Simulation summary

PBE+D3(BJ) run on ordered In0.5Ga0.5Te, two-dimensional crystal, bilayer, parallel stacking, Te above a hollow site (remark: doubtful) finished: VBM depth below vacuum = 4.81 eV
optB88-vdW run on GaInSeTe, two-dimensional crystal, bilayer, one layer rotated by 180°, Te directly above In (remark: doubtful) finished: VBM depth below vacuum = 5.89 eV
PET-OMAD-S (machine-learned potential) run on Hg4SSe2Te [P3m1, No. 156], SL with (m, n) = (1, 1) finished: cell volume per atom = 29.3 Å^3/atom
LDA run on CSSiSn, two-dimensional crystal (remark: doubtful) finished: electron affinity χ = 3.59 eV
LDA run on GaSeTeTl, two-dimensional crystal, bilayer, one layer rotated by 180°, Te directly above Se (remark: doubtful) finished: electron work function = 4.71 eV
rev-vdW-DF2 run on tantalum sulfide TaS2, two-dimensional crystal, 2L, θ = 180°, S atop S finished: electron work function = 5.30 eV
GGA-PBEsol run on GeHf2S2Si [P-4m2, No. 115] finished: ΔE_f = -1.21 eV/atom
r²SCAN run on AuCu3-type Sn3Th finished: cell volume per atom = 26.7 Å^3/atom [measured: volume 26.31 Å³/atom (diffraction)]
MS2 run on Ge2NbSi6TaW2 [Pm, No. 6], SL with (m, n) = (1, 1) finished: calculated E_g = 0.00 eV
GGA-PBEsol run on GeSi2 [I41/amd] finished: shear modulus (VRH average) = 58.81 GPa, modulus of elasticity (Hill average) = 143.5 GPa, elastic stiffness c11 = 173.0 GPa, elastic stiffness c12 = 28.62 GPa, elastic stiffness c13 = 56.05 GPa, elastic stiffness c33 = 142.2 GPa
r²SCAN run on titanium zirconium silicide TiZrSi [Cmcm, No. 63] finished: ΔE_f = -0.70 eV/atom
PBE+D3(BJ) run on MoSe2, sheet, two layers, turned 180°, Se over a hollow finished: bilayer E_bind per unit area = 0.486 J/m^2